First-principles data

Q: What does LDA give for V3CuN (space group Pm-3m)?
A: The calculated VBM–CBM gap is 0.00 eV.

Q: What does LDA give for SrY2Se4 (space group P2/m)?
A: The calculated VBM–CBM gap is 1.11 eV.

Q: What does rVV10 give for C5H5NTe3 (space group P-1)?
A: The calculated min. direct gap is 0.353 eV.

Q: What does HSE06+D3(BJ) give for C10H8 (space group P21/c) (at 1 GPa)?
A: The calculated min. direct gap is 3.954 eV.
In the lab, C10H8 (P21/c) at ambient pressure shows an optical gap of 3.9 eV (lowest singlet exciton).

Task: estimate the HSE06@PBE result for an atomically thin sheet of Sn2SSe.
Answer: CBM depth below vacuum 3.05 eV

Task: estimate the GFN1-xTB (tight binding) result for ZnPb4Se5 (space group R-3m).
Answer: atomic volume 25.2 A^3/atom

Task: estimate the TM result for HfFe2 (space group Fd-3m) (spins up-up-down-down).
Answer: calculated VBM–CBM gap 0.00 eV

Q: What does r²SCAN give for Ta4Fe5Ge (space group P4/mmm) (on the lattice of V4Fe5Ge)?
A: The R at 589 nm is 53.55 %, the refractive index n (λ = 589 nm) is 4.425, the imaginary refractive index (589 nm) is 2.945, the refractive index n (λ = 193 nm) is 2.124 and the imaginary refractive index (193 nm) is 3.036.